Calculated properties

## Fe4CoPt3 (space group I4/mmm), -1.2% biaxial strain in the (001) plane
DFT-r2SCAN results
DOS within ~0.2 eV of E_F: 0.808 states/eV per atom
spin polarization near E_F: -59.95 %
largest single-site spin moment (m_max): 3.127 μ_B

## Ba3HfTi2O9 (space group P4mm)
DFT-PBEsol results
theoretical density: 6.922 g/cc
mean nearest-neighbour distance: 2.160 Å
a: 4.062 Å
cell parameter along the c axis: 12.07 Å
average distance from the Hf site to its 6 nearest neighbors: 2.061 Å

## Fe2GaN3 (space group Imm2)
DFT-PBE results
a: 3.108 Å
lattice constant b: 9.443 Å
cell parameter along the c axis: 4.227 Å
theoretical density: 5.982 g/cc
mean nearest-neighbour distance: 1.861 Å
minimum first-shell distance around N: 1.836 Å

## 2H-gallium monophosphide
GW (G0W0@LDA) results
calculated minimum direct energy gap: 1.962 eV
experiment: GaP (P63mc): band gap = 2.19 eV (nanostructure, film, 10 K, photoluminescence excitation)

## V3Nb3Si2 (space group R32)
DFT-PBEsol results
formation energy per atom: -0.42 eV/atom

## LiSr2CBr (space group P4/mmm)
DFT-PBE results
average volume per atom: 25.3 Å³/atom

## h-boron nitride, +1.5% uniaxial strain along [0001]
rev-vdW-DF2 results
average volume per atom: 9.1 Å³/atom
experiment: unstrained BN (P63/mmc): volume = 9.04 Å³/atom (diffraction)

## AlBNP (space group P3m1)
DFT-r2SCAN results
average volume per atom: 11.5 Å³/atom